Computed values

r2SCAN gives double perovskite barium yttrium ruthenate a formation enthalpy of -2.8 eV atom⁻¹.

r2SCAN predicts that Li2AgCuF6 (R-3) has a formation enthalpy of -2.2 eV atom⁻¹.

r2SCAN predicts that NaBC5 (Pm) has a formation enthalpy of -0.1 eV atom⁻¹.

HSE06 predicts that CsAuICl2 (I4/mmm) has a formation enthalpy of -1.0 eV atom⁻¹.

r2SCAN gives Ba2CrS4 (P21/m) a formation enthalpy of -1.8 eV atom⁻¹.

r2SCAN predicts that HfNiAl (Pnma) has a formation enthalpy of -0.6 eV atom⁻¹.

r2SCAN gives MnSe (P-43m) a formation enthalpy of -0.9 eV atom⁻¹. Experimentally, MnSe (Fm-3m) has a formation enthalpy of -156 kJ/mol (give or take 0.054, at 298 K, by Knudsen effusion).

r2SCAN gives IrPt3Zn4 (I4/mmm) a formation enthalpy of -0.5 eV atom⁻¹.

PBE predicts that Cr3PtN (Pm-3m) has a formation enthalpy of -0.4 eV atom⁻¹.

r²SCAN+rVV10 predicts that K3FeO4 (I-42m) has a formation enthalpy of -1.6 eV atom⁻¹.

r²SCAN+U predicts that CaFeO2Br (C2/m) has a formation enthalpy of -2.2 eV atom⁻¹.

vdW-DF-cx gives As2S3 (arsenic trisulfide) (P63cm) a formation enthalpy of -0.1 eV atom⁻¹. In experiments on As2S3 (orpiment, P21/c), the formation enthalpy is -88.7 kJ/mol (single crystal, 298 K).